{"formula": "HfSSe", "sg": "P3m1", "xc": "MACE-MPA-0+D3(BJ) (machine-learned potential)", "ΔHf [eV atom⁻¹]": -1.54}
{"formula": "MoSi₃C₄", "sg": "Cm", "case": "neutral C-on-Si antisite (site 5 of 6), relative to the pure elements, supercell of 32 atoms", "xc": "MACE-MPA-0 (machine-learned potential)", "energy of formation [eV]": 4.15}
{"formula": "ordered MoS₁.₅Se₀.₅", "sg": "Pm", "case": "free-standing 2D crystal, 2-layer", "xc": "r2SCAN+D3(BJ)", "electron effective mass [m₀]": 0.47}
{"formula": "KLi₄NbO₅", "sg": "P-1", "case": "neutral missing O atom (site 4 of 5), relative to the pure elements, supercell of 44 atoms", "xc": "MACE-MPA-0 (machine-learned potential)", "energy of formation [eV]": 5.47}
{"formula": "Si₂CGe(010)", "sg": "Cm", "case": "film thickness 3.4 Å", "xc": "PBEsol+D3(BJ)", "electron affinity [eV]": 4.04}
{"formula": "WMoS4", "sg": "Pm", "measured": "WMoS4 (alloy, P63/mmc): smallest direct gap 1.92 eV (80 K, reflectance)", "xc": "DFT (LDA)", "theoretical direct gap Eg,dir [eV]": 1.560}
{"formula": "In2AsSb", "sg": "P3m1", "case": "neutral Sb-on-As antisite, 36-atom cell", "xc": "DFT (r2SCAN)", "mean outward displacement of first-shell atoms from the defect site [Å]": 0.134, "maximum atomic displacement in the host lattice [Å]": 0.143}
{"formula": "TiNbSiGe", "sg": "Pmmn", "xc": "DFT-PBE", "ΔHf [eV atom⁻¹]": -0.42}
{"formula": "Ge2Si", "sg": "C2/m", "case": "(100) surface, 17.8 Å film, hydrogen-capped", "xc": "DFT-PBE", "VBM depth below vacuum [eV]": 4.30}
{"formula": "GeBi₂Sb₂Te₇", "sg": "P3m1", "xc": "hybrid DFT (HSE06)", "remark": "doubtful: the step to a band edge, which was taken from another method's bands, may not hold here", "theoretical largest spacing between adjacent energy levels near the Fermi level [eV]": 0.504, "theoretical energy of the lowest unoccupied state relative to the highest occupied state [eV]": 0.504}
{"formula": "rocksalt GeC(001)", "sg": "Fm-3m", "case": "film thickness 10.8 Å", "xc": "DFT (r2SCAN)", "surface energy γ [J/m^2]": 0.77}
{"formula": "Pb₂SnSe₂Te(110)", "sg": "I4/mmm", "case": "film thickness 6.1 Å", "xc": "MACE-MPA-0 (machine-learned potential)", "surface energy γ [J/m^2]": 0.10}
{"formula": "ordered AlAs₀.₂₅P₀.₇₅", "sg": "P-43m", "xc": "r2SCAN+D3(BJ)", "electron effective mass [m₀]": 0.30}
{"formula": "ordered Cd₀.₂Zn₀.₈Te", "sg": "Cm", "xc": "DFT-PBEsol", "atomic volume [Å3/atom]": 29.1}
{"formula": "BiSb₃Te₆", "sg": "Cm", "case": "neutral missing Sb atom (site 2 of 3), relative to the pure elements, supercell of 30 atoms", "xc": "SevenNet-l3i5 (machine-learned potential)", "energy of formation [eV]": 1.11}
{"formula": "La₃SiI₅(001)", "sg": "P-1", "case": "film thickness 9.1 Å", "xc": "PBEsol+D3", "theoretical direct gap Eg,dir [eV]": 0.556}
{"formula": "ordered GeS₀.₅Te₀.₅(010)", "sg": "Cm", "case": "film thickness 9.9 Å", "xc": "PET-MAD-S 1.6 (machine-learned potential)", "surface energy γ [J/m^2]": 0.36}
{"formula": "NaBiF₄(11-20)", "sg": "R-3m", "case": "film thickness 4.0 Å", "xc": "DFT (r2SCAN)", "electron affinity [eV]": 2.04}
{"formula": "ordered Sn₀.₂₅Ge₀.₆₂₅Si₀.₁₂₅", "sg": "Pm", "xc": "AM05", "ΔHf [eV atom⁻¹]": 0.07}
{"formula": "MoRu", "sg": "Pm-3m", "xc": "DFT-PBE", "atomic volume [Å3/atom]": 15.1}
{"formula": "PtSSe", "sg": "P-3m1", "case": "free-standing 2D crystal, 2-layer", "xc": "PBE+D3(BJ)", "energy of cleavage [J/m^2]": 0.59}
{"formula": "Ti₆C₅N", "sg": "C2/m", "case": "substitutional S impurity at the C site (site 1 of 3), 1 out of 15", "xc": "DFT (r2SCAN)", "electronic DOS in a window of about ±0.4 eV centered on the Fermi energy [states/eV per atom]": 0.227}
{"formula": "rock-salt NaCl", "sg": "Fm-3m", "measured": "volume 22.43 Å³/atom (diffraction)", "xc": "DFT-PBEsol", "atomic volume [Å3/atom]": 21.9}
{"formula": "SnGeSiN₄", "sg": "P2₁/m", "xc": "SevenNet-l3i5 (machine-learned potential)", "Debye temperature from elastic constants [K]": 475.4}
{"formula": "TiCd", "sg": "P4/nmm", "case": "(100) surface, 8.6 Å film", "xc": "DFT-PBE", "surface energy γ [J/m^2]": 1.29}
{"formula": "1T-HfS2", "sg": "P-3m1", "case": "sheet, 2 layers", "measured": "bulk HfS2 (1T layered, P-3m1): band gap 2.0 eV", "xc": "HSE06@PBE", "theoretical band gap [eV]": 2.05}
{"formula": "ordered Zr₀.₅Ti₀.₅Sn", "sg": "Pmn2₁", "case": "substitutional As impurity at the Sn site (10-fold site), 1 out of 16", "xc": "DFT-PBEsol", "electronic DOS in a window of about ±0.4 eV centered on the Fermi energy [states/eV per atom]": 0.558}
{"formula": "Ga₂AlAs₃(010)", "sg": "Imm2", "case": "film thickness 12.2 Å", "xc": "DFT-PBE", "electron affinity [eV]": 4.10}
{"formula": "In2WO6", "sg": "P42/mnm", "xc": "DFT-PBEsol", "theoretical band gap [eV]": 1.38}
{"formula": "ordered Cd₀.₅Zn₀.₅O", "sg": "R3m", "xc": "PBE+D3(BJ)", "atomic volume [Å3/atom]": 14.3}
{"formula": "ordered W₀.₇₅Mo₀.₂₅O₃", "sg": "P4mm", "case": "substitutional vanadium impurity at the W site (site 3 of 3), 1 out of 6", "xc": "DFT-PBEsol", "unit cell dimension a [Å]": 5.275, "unit-cell edge length c [Å]": 7.958, "mean distance between the dopant and its 5 nearest neighbours [Å]": 1.835, "change in average atomic volume [%]": -0.476}
{"formula": "Al₆Co₂Ni", "sg": "P-31m", "xc": "DFT-PBEsol", "atomic volume [Å3/atom]": 13.4}